DFT results

Within r2SCAN, LiBiTeO₆ in Imma, no. 74 is found to have a calculated smallest direct gap of 0.842 eV.
TaAlF₅ in Immm, no. 71 (under biaxial strain of +4.5% in the (001) plane) was studied in PBE+D3(BJ), where its a-axis lattice constant equals 3.543 Å, its unit-cell edge length b equals 7.464 Å, its cell parameter along the c axis equals 7.755 Å, its theoretical density equals 4.906 g/cm3, its mean NN distance equals 1.850 Å and its minimum distance from Al to its nearest neighbors equals 1.771 Å.
Within PBEsol, AsGa₂N₃ in Imm2, no. 44 (using the InGa₂N₃ cell parameters) (remark: without LO-TO splitting) is found to have a maximum zone-center phonon frequency (no LO-TO splitting) of 649 cm^-1.
Within EAM (force field), TaW in Cmme (-0.5% biaxial strain in the (100) plane) is found to have a strain energy of 0.957 meV/atom and an average in-plane stress (tensile positive) of -1.819 GPa.
Within PBE, CoNiSi₄ in C2/m, no. 12 (under biaxial strain of -3% in the (010) plane) is found to have a volume of 12.5 Å³ per atom.
cubic spinel zinc indate was studied in PBEsol, where its theoretical density equals 6.739 g/cm3, its mean NN distance equals 2.065 Å, its a-axis lattice constant equals 8.911 Å and its avg. NN distance at the Zn site (4 neighbors) equals 2.020 Å.
Within HSE06@PBE, Ag3AsS3 in R3c is found to have a calculated smallest direct gap of 2.319 eV. In experiments on it, the smallest direct gap is 2.17 eV (optical absorption).
Within PET-MAD-S 1.6 (machine-learned potential), CdSn₃S₄ in R-3m, no. 166 is found to have a volume of 23.5 Å³ per atom.
Ni₃Pd in Fm-3m, no. 225 was studied in SCAN, where its density of states N(E) averaged over approximately E_F ± 0.2 eV equals 0.961 states/eV per atom, its mean magnitude of the group velocity on the Fermi surface equals 3.728 10⁵ m/s, its spin polarization around the Fermi energy equals -73.36 % and its highest spin magnetic moment among all atomic sites equals 0.809 μB.
MgCdB₄C₄ in P2/m, no. 10 was studied in PBE, where its direction-averaged hole mass m_h (harmonic mean) equals 0.902 m₀.
YScLa₂O₆ in P-3m1, no. 164 was studied in SevenNet-0 (machine-learned potential) (remark: without LO-TO splitting), where its maximum zone-center phonon frequency (no LO-TO splitting) equals 555 cm^-1.
elemental bismuth-I was studied in r2SCAN, where its volume equals 36.6 Å³ per atom. Experimentally, it has a volume of 35.38 Å³/atom (diffraction).
Within PBEsol, PdCo4 in I4/mmm (remark: doubtful) is found to have a cell parameter along the c axis of 17.26 Å.
pyrochlore La2Ti2O7 in Fd-3m (-1% biaxial strain in the (001) plane) was studied in PBEsol, where its strain energy equals 2.526 meV/atom and its average in-plane stress (tensile positive) equals -3.242 GPa.
Within PBEsol, SnZnSe₂ in R-3m, no. 166 (remark: without LO-TO splitting) is found to have a maximum zone-center phonon frequency (no LO-TO splitting) of 155 cm^-1.
Within PBEsol, L12 Ni₃Ge is found to have an a-axis lattice constant of 3.526 Å, a theoretical density of 9.422 g/cm3 and a mean NN distance of 2.493 Å. In experiments on it, a = 3.574 Å (polycrystal, powder X-ray diffraction).
Ga₂AsSb in Pmm2, no. 25 was studied in PBEsol, where its theoretical density equals 6.739 g/cm3, its mean NN distance equals 2.702 Å, its a-axis lattice constant equals 5.198 Å, its unit-cell edge length b equals 5.287 Å, its cell parameter along the c axis equals 3.014 Å and its avg. 1NN shell distance (Ga site) equals 2.870 Å.
SiAl in Cmmm, no. 65 (using the GeAl cell parameters) was studied in PBE, where its density of states N(E) averaged over approximately E_F ± 0.2 eV equals 0.468 states/eV per atom and its mean magnitude of the group velocity on the Fermi surface equals 13.43 10⁵ m/s.
Within PBE, CdZnSSe in P3m1, no. 156 (+2% biaxial (0001) strain at constant perpendicular cell length) is found to have a strain energy of 6.375 meV/atom and an average in-plane stress (tensile positive) of 2.136 GPa.
Within GW (G₀W₀@PBE), VCoSi in F-43m (+3% biaxial strain in the (001) plane, other dimensions held) is found to have a calculated smallest direct gap of 1.475 eV.
Within PET-OMat-S (machine-learned potential), InGaO3 in R32 (-0.75% biaxial strain in the (0001) plane) is found to have a volume of 11.6 Å³ per atom. Experiment gives unstrained InGaO3 (P63/mmc) a volume of 11.42 Å³/atom (diffraction).
Within PBEsol+SOC, PtZnSn₂ in P-3m1, no. 164 is found to have a density of states at the Fermi level of 0.366 states/eV per atom and a mean magnitude of the group velocity on the Fermi surface of 9.242 10⁵ m/s.
HfSSe in P-3m1 was studied in PET-OMat-S+D3(BJ) (machine-learned potential), where its bulk modulus K equals 41 GPa.
Li₆S₂HI in C2, no. 5 was studied in LDA, where its calculated E_gap equals 2.85 eV.